Simulation summary

compound, symmetry, method, remark, isotropic aggregate V_P [km/s], shear sound speed (polycrystalline) [km/s], Debye temperature from elastic constants [K], measured
cubic CsCdCl3, Pm-3m, PET-MAD-S 1.6 (machine-learned potential), -, 3.744, 2.052, 221.7, -
ordered Sn0.5Si0.25Ge0.25, #44, PET-OMat-S (machine-learned potential), -, 4.343, 2.548, 273.9, -
aluminum nitride, #225, PET-OMAD-S+D3(BJ) (machine-learned potential), -, 11.77, 7.505, 1223, "AlN (P63mc): longitudinal speed of sound 10.92 km/s (single crystal, average of measured single-crystal elastic constants), transverse speed of sound 6.27 km/s (ceramic, density 3.23 g/cm3), Debye temperature 1150 K (298 K)"
cubic antiperovskite Ca3SnO, -, TPSS, doubtful, 5.626, 3.530, 409.3, -
SnGe2CSi8, #5, PET-OMAD-S (machine-learned potential), -, 6.579, 3.680, 454.2, -
magnesium oxide, #225, rigid-ion Morse (force field), -, 9.292, 5.363, 836.1, "longitudinal speed of sound 9.71 km/s (298 K), transverse speed of sound 6.01 km/s (periclase), Debye temperature 946 K (periclase, single crystal)"
zinc-blende CdTe, F-43m, PET-MAD-S 1.6+D3(BJ) (machine-learned potential), -, 3.059, 1.359, 140.3, "longitudinal speed of sound 3.4 km/s (zincblende, 300 K), transverse speed of sound 1.7 km/s (zincblende, 300 K), Debye temperature 158 K (from elastic constants, from measured elastic constants)"
ordered AlAs0.25P0.75, #8, PET-OMat-S (machine-learned potential), -, 7.180, 4.090, 486.6, -